DFT results

PBE gives Mo3Nb2W (Cmm2) (ε_biax = -3% in the (001) plane) a d_max from W to its first coordination shell of 3.246 angstrom and an ε⊥ (normal to the (001) plane) of 2.989 %.
LDA predicts that MAX-phase CGeTi2 ([0001] axis strained uniaxially by +2%) (remark: doubtful) has an electronic density of states near the Fermi level (within about 0.2 eV) of 0.414 states/eV per atom.
GFN1-xTB (tight binding) predicts that S2W (P6_3/mmc) ([11-20] axis strained uniaxially by -1%) has a theoretical minimum direct band gap of 2.186 eV. Measurements on S2W (P63/mmc) find a smallest direct gap of 1.97 eV (roughly, as the A exciton's energy, at an unstated temperature, by spectroscopic ellipsometry, on exfoliated multilayer flakes).
r2SCAN gives AlO4Ta (Cmc2_1) (+4.5% shear, axes [001] and [010]) (remark: doubtful) a direction-averaged hole mass mh (harmonic mean) of 1.342 m₀.
MACE-MPA-0 (machine-learned potential) predicts that FeNiTe2 (P-3m1) ((10-10) in-plane biaxial strain of -4.5%, no out-of-plane cell relaxation) has an energy relative to the unstrained structure of 39.11 meV/atom and a mean in-plane normal stress in the tension-positive convention of -8.494 GPa.
MS2 gives a freestanding sheet of GaKSSe an electronic density of states near the Fermi level (within about 0.2 eV) of 1.349 states/eV per atom.
PBEsol gives InGaAl2Sb4 (P3m1) (P3m1 order with 20% unlike pairs) an a-axis length of 4.404 angstrom, a lattice parameter c of 14.49 angstrom, a mass per unit volume of 4.948 g/cm^3 and a mean nearest-neighbor separation of 2.685 angstrom.
PBEsol gives B2HgO6Ti (R-3) (ε_biax = +1.5% in the (0001) plane) an energy relative to the unstrained structure of 4.058 meV/atom and a mean in-plane normal stress in the tension-positive convention of 4.410 GPa.
MACE-MPA-0 (machine-learned potential) gives CoIn2Ni (P4/mmm) ((001) in-plane biaxial strain of -2.4%, no out-of-plane cell relaxation) (remark: without LO-TO splitting) a highest phonon wavenumber at q = 0 (without LO–TO splitting) of 196 cm^-1.
PBE predicts that C7Si (P-43m) has an a-axis length of 3.811 angstrom, a mass per unit volume of 3.364 g/cm^3, a mean nearest-neighbor separation of 1.635 angstrom, a smallest first-neighbour distance of silicon of 1.764 angstrom and a d_max from Si to its first coordination shell of 1.764 angstrom.
PBE gives Hf2ZrTiN4 (Cm) a smallest first-neighbour distance of zirconium of 2.240 angstrom and a d_max from Zr to its first coordination shell of 2.328 angstrom.
HSE06 predicts that Ba2O6SnTi (Pmm2) (ε_biax = +1% in the (010) plane) has a theoretical band gap of 3.56 eV.
PBE+U gives Mn5O8Sb (R-3m) an a-axis length of 6.235 angstrom and a lattice parameter c of 15.75 angstrom.
PBEsol gives Ag5CuSn2 (P21/m) (+1.2% uniaxial strain along [001]) an a-axis length of 7.716 angstrom, a b of 4.663 angstrom, a lattice parameter c of 7.887 angstrom, a mass per unit volume of 9.944 g/cm^3, a mean nearest-neighbor separation of 2.847 angstrom and a smallest first-neighbour distance of silver of 2.816 angstrom.
PBE predicts that AlN4Sc3 (C2/m) (+6.75% shear, axes [100] and [010]) (remark: doubtful: the gap is so narrow that the bands may be inverted) has a direction-averaged hole mass mh (harmonic mean) of 0.424 m₀.
PBEsol predicts that BeCd2S2Se (P3m1) has a volume per atom of 22.1 A^3/atom.